DFT results

zincblende boron monophosphide (ε_biax = +2.25% in the (001) plane) was studied in DFT-PBE (remark: without LO-TO splitting), where its highest zone-center phonon frequency equals 774 cm-1. Measurements on unstrained BP (zinc blende, F-43m) find a highest zone-centre phonon of 794 cm⁻¹ (300 K, Raman scattering).

Within DFT-PBE, CdLiCsF4 [P4/mmm] (using the CsLiZnF4 cell parameters) is found to have a mean distance to the nearest neighbour of 2.258 Å and a mean distance from the Cd site to its 6 nearest neighbours of 2.099 Å.

Within rVV10, Ta2Si4C5 [R-3m] is found to have a density of 6.980 g/cm³, a mean distance to the nearest neighbour of 1.970 Å, a lattice constant a of 3.100 Å, a lattice constant c of 45.82 Å and a mean distance from the Ta site to its 6 nearest neighbours of 2.333 Å.

rhombohedral yttrium oxide fluoride (initialized in the C2/m phase) was studied in DFT-r2SCAN, where its volume equals 13.1 Å³/atom. In the lab, it shows a volume of 13.10 Å³/atom (diffraction).

LuTaO4 [Pmn21] was studied in PBE0@PBE, where its theoretical band gap equals 7.00 eV.

Within DFT-PBE, In2NP [Cm] is found to have a theoretical band gap of 0.00 eV.

MnLa3Br3 [Pm-3m] was studied in PET-OMat-S (machine-learned potential) (remark: not the ground state), where its shear modulus (Hill average) equals 20.20 GPa, its Young's modulus (Hill average) equals 51.99 GPa, its elastic constant C11 equals 87.62 GPa, its elastic constant C12 equals 17.18 GPa, its elastic constant C44 equals 13.67 GPa and its Poisson's ratio (Hill average) equals 0.287.

Within DFT-PBE, Sr2FeO3F [P4/nmm] is found to have a volume of 14.3 Å³/atom. When it is measured, the volume is 14.05 Å³/atom (293 K, diffraction).

2H-indium monoarsenide (ε_biax = +1% in the (11-20) plane) was studied in GFN1-xTB (tight binding), where its volume equals 28.4 Å³/atom. Experimentally, unstrained InAs (F-43m) has a volume of 27.79 Å³/atom (diffraction).

PdPt3Ge2Si2 [Pm] (biaxially strained by +1.5% in the (010) plane, cell otherwise fixed) was studied in revPBE, where its density of states within about 0.2 eV of the Fermi level equals 0.278 states/eV per atom.

Within GW (G₀W₀@PBE), B1 rubidium bromide (ε_biax = -1% in the (001) plane) is found to have a theoretical smallest direct gap of 6.777 eV. Measurements on unstrained RbBr (NaCl structure, Fm-3m) find a band gap of 7.2 eV.

ordered GeZr0.5Ti0.5O3 [Fm-3m] was studied in LAK (remark: doubtful), where its hole mass (harmonic mean over directions) equals 1.630 m_e.

fcc lanthanum metal [Fm-3m] was studied in DFT-r2SCAN, where its density of states within about 0.2 eV of the Fermi level equals 1.852 states/eV per atom, its mean Fermi velocity equals 4.080 10⁵ m/s and its energy relative to the hcp structure equals -20.89 meV/atom.

Within DFT-r2SCAN, WMoN2 [Pmm2] is found to have a longest distance from W to its first shell of neighbours of 2.194 Å.

ordered Sn0.5Ge0.5Si2N4 [Pm] was studied in DFT-PBE, where its hole mass (harmonic mean over directions) equals 1.227 m_e, its shear modulus (Hill average) equals 83.34 GPa, its Young's modulus (Hill average) equals 218.5 GPa, its Poisson's ratio (Hill average) equals 0.311 and its Vickers hardness (empirical estimate) equals 12.59 GPa.

InGa3Te2Se2 [P3m1] was studied in PBE+D3(BJ) (remark: doubtful: the gap is so narrow that the bands may be inverted), where its mean electron effective mass equals 0.07 m_e.

Within DFT-PBE, MoCr2N3 [P-62c] (remark: doubtful) is found to have a net magnetic moment of 0.34 μB/atom.

Within WC, ZnAgLuPr [P4mm] (using the PrScAgZn cell parameters) (remark: doubtful) is found to have a density of states within about 0.2 eV of the Fermi level of 2.780 states/eV per atom, a spin polarisation near the Fermi level of 76.07 % and a largest spin moment on one atom of 2.226 μB.

Within PBE+U, CrRb2CsO3 [P2_13] is found to have a largest spin moment on one atom of 2.840 μB.

Within DFT-r2SCAN, Nb2CuAl [Pmmm] is found to have a lowest optical phonon at the zone centre (negative if imaginary) of 114.5 cm⁻¹.

ordered CoHg0.5Cd0.5 [Fm-3m] was studied in MACE-MPA-0 (machine-learned potential) (remark: not the ground state), where its shear modulus (Hill average) equals 32.23 GPa, its Young's modulus (Hill average) equals 88.09 GPa and its Poisson's ratio (Hill average) equals 0.367.

Cd2PI [P3m1] was studied in DFT-PBEsol, where its lattice constant a equals 4.349 Å, its lattice constant c equals 7.562 Å, its density equals 5.131 g/cm³, its mean distance to the nearest neighbour equals 2.593 Å, its shortest distance from I to its first shell of neighbours equals 2.973 Å and its longest distance from I to its first shell of neighbours equals 2.973 Å.

Within DFT-PBE, Ga2In2PSb3 [R3m] is found to have a volume of 31.2 Å³/atom.

Sr2AlNbO6 (strontium aluminum niobate) [P4/mmm] (ε_biax = +1.6% in the (001) plane) was studied in CHGNet 0.3.0+D3(BJ) (machine-learned potential), where its energy relative to the unstrained cell equals 6.899 meV/atom and its mean in-plane stress, positive in tension equals 5.517 GPa.